Calculations on tetragonal Ti4NbN4 [I4/m] with PET-OMat-S (machine-learned potential) yield a G_VRH of 131.9 GPa, an isotropic Young's modulus in the Voigt–Reuss–Hill (VRH) scheme of 334.8 GPa, an elastic stiffness constant C11 of 451.9 GPa, an elastic stiffness constant C12 of 142.5 GPa, an elastic stiffness constant C13 of 138.9 GPa and an elastic stiffness constant C33 of 436.5 GPa. Calculations on neutral antisite Na on the In sublattice (NaIn) in monoclinic Na2BiInSe4 [P2/m] (supercell of 32 atoms) with PBEsol+D3(BJ) yield a theoretical largest gap near EF of 1.151 eV and a theoretical energy of the lowest unoccupied state relative to the highest occupied state of 0.000 eV. Calculations on tetragonal CuIn2PSe2(100) surface [I-4m2] (4.1 Å thick layer) with DFT (PBEsol) yield an ionisation energy of 4.8 eV. With DFT (r2SCAN), we obtain for W incorporated on the Re sublattice (WRe) in trigonal NiRe2O8 [P-3m1] (1 in every 6 substituted) a cell spin magnetic moment of 7 Bohr magnetons and a largest local magnetic moment (spin contribution) of 1.821 Bohr magnetons. With hybrid DFT (HSE06), we obtain for hexagonal ordered Ti2Ga0.5Al0.5N [P-6m2] a density of electronic states g(E) within roughly 0.4 eV on either side of the Fermi level of 0.323 states/eV per atom. Calculations on monoclinic NbPt6Ni2 [C2/m] with WC (remark: doubtful: it includes the strain energy of another functional's geometry) yield a formation energy from the elements of -0.3 eV/atom. With DFT (r2SCAN), we obtain for Mn incorporated on the Sc sublattice (MnSc) (14-fold site) in orthorhombic Sc5Ge3 [Fmmm] (1 in every 20 substituted) an a of 10.03 angstrom, a b lattice parameter of 10.03 angstrom, a c-axis length of 12.71 angstrom, an average bond length at the dopant site (14 nearest neighbors) of 3.071 angstrom and a lattice volume change on a per-atom basis of -1.216 %. Calculations on Si incorporated on the Ga sublattice (SiGa) in orthorhombic In3Ga2AlAs6 [Pmm2] (1 in every 4 substituted) with DFT-LDA (remark: doubtful) yield a substitution energy of 1.1 eV. Experimentally, undoped Zn3Ta2O8 (C2/c) has a band gap of 4.5 eV (powder, UV-Vis diffuse reflectance). Calculations on S incorporated on the O sublattice (SO) (site 4 of 4) in monoclinic Zn3Ta2O8 [C2/c] (1 in every 16 substituted) with mBEEF yield a theoretical largest gap near EF of 3.250 eV and a theoretical energy of the lowest unoccupied state relative to the highest occupied state of 3.250 eV. Calculations on a neutral Sb vacancy (site 2 of 3) in GaAl5As3Sb3 [Pm] (24-atom cell, from the pure elements) with DFT (r2SCAN) yield a defect formation energy of 3.5 eV. With PET-OMAD-S (machine-learned potential), we obtain for tetragonal Ta3W4Mo(110) surface [P4/mmm] (11.3 Å thick layer) a specific surface energy of 3.2 J m-2. With optB88-vdW, we obtain for Bi incorporated on the Sc sublattice (BiSc) in NaCl-type ScSe (1 in every 16 substituted) a density of electronic states g(E) within roughly 0.4 eV on either side of the Fermi level of 0.699 states/eV per atom. Calculations on tetragonal LaScVAsO8 [I-4m2] with PET-MAD-S 1.6 (machine-learned potential) yield an elastic stiffness constant C44 of 49.56 GPa, a frequency of the highest optical mode at Γ in the computed cell of 897.0 cm^-1, a mixing enthalpy with respect to I-4m2 Sc2VAsO8 and I-4m2 La2VAsO8 of 43.97 meV atom⁻¹, a Poisson's ratio from the Hill-averaged bulk and shear moduli of 0.330, a vL (polycrystal) of 6.451 km/s and a transverse wave speed cT in a polycrystalline solid of 3.250 km/s. Calculations on the (001) surface of Sc2W2C3 [C2/m] (10.3 Å film) with vdW-DF3-opt1 yield a work function Φ of 4.5 eV. With r2SCAN+D3(BJ), we obtain for tetragonal Cu8Sn(001) surface [I4/mmm] (5.6 Å thick layer) a theoretical band gap of 0.0 eV. With SCAN0, we obtain for Bi3Te2S [P-3m1] (remark: doubtful) a theoretical largest gap near EF of 0.315 eV and a theoretical energy of the lowest unoccupied state relative to the highest occupied state of 0.315 eV.